First-principles data

Compound, Space group, experiment, Method, Remark, Volume [Å³ per atom]
AgBiP₂S₆, P1̄, "volume = 21.67 Å³/atom (293 K, diffraction)", revPBE, it relaxed far from the starting structure, 33.4
hexagonal vanadium disilicide, -, volume = 12.82 Å³/atom (diffraction), optB88-vdW, -, 12.9
CuAl2-type iron digermanide, -, -, DFT (r2SCAN), -, 14.3
rock-salt HfN, Fm-3m, volume = 11.53 Å³/atom (diffraction), r2SCAN+D4, -, 11.5
ErSi, Cmcm, volume = 20.52 Å³/atom (diffraction), DFT (r2SCAN), -, 20.8
IrSn₂, Fm3̄m, volume = 21.22 Å³/atom (diffraction), BEEF-vdW, -, 22.6
kesterite-type copper zinc tin sulphide, -, "volume = 20.02 Å³/atom (293 K, diffraction)", optB86b-vdW, -, 20.0
CsInTe₂, C2/c, "volume = 42.56 Å³/atom (293 K, diffraction)", DFT (r2SCAN), -, 44.5
CeIn₅Rh, P4/mmm, -, vdW-DF2, -, 27.1
D88 Si₃Zr₅, -, volume = 18.71 Å³/atom (diffraction), hybrid DFT (HSE06), -, 19.1
CsLu₇Se₁₁, Cmce, "volume = 28.19 Å³/atom (293 K, diffraction)", hybrid DFT (HSE06), -, 29.0
Cd2SnO4, Pbam, volume = 12.51 Å³/atom (diffraction), DFT (PBEsol), -, 12.6
L12 Pd₃Y, Pm3̄m, volume = 16.74 Å³/atom (diffraction), "PET-OMat (a learned potential that was trained on PBE), at its own relaxed structure and not DFT's", -, 17.6
NiSO4, Cmcm, volume = 10.68 Å³/atom (diffraction), DFT (r2SCAN), -, 10.6
Cu₂Y, Imma, volume = 18.07 Å³/atom (diffraction), rev-vdW-DF2, -, 17.7
L12 PdAu3, Pm-3m, -, LAK, -, 18.4
orthorhombic perovskite silver metaniobate, Pbcm, "volume = 12.15 Å³/atom (292 K, diffraction)", DFT (PBEsol), -, 12.0
T′-neodymium copper oxide, I4/mmm, volume = 13.53 Å³/atom (diffraction), r2SCAN+D4, -, 13.6
antifluorite Li2Se, Fm-3m, volume = 18.05 Å³/atom (diffraction), DFT-LDA, -, 16.7
chromium gallium carbide (Cr₂GaC), P6₃/mmc, -, AM05, -, 10.7
stephanite (Ag₅S₄Sb), -, volume = 21.06 Å³/atom (diffraction), HSEsol, -, 20.5
epsilon-Cu3Sn, Cmcm, "volume = 14.29 Å³/atom (293 K, diffraction)", optB86b-vdW, -, 14.3
orthorhombic calcium silicon nitride, -, "volume = 12.11 Å³/atom (150 K, diffraction)", r2SCAN-L, -, 12.0
Ba₂ClCsS₄Sn, P2₁/c, "volume = 30.44 Å³/atom (153 K, diffraction)", HSE06+D3, -, 29.7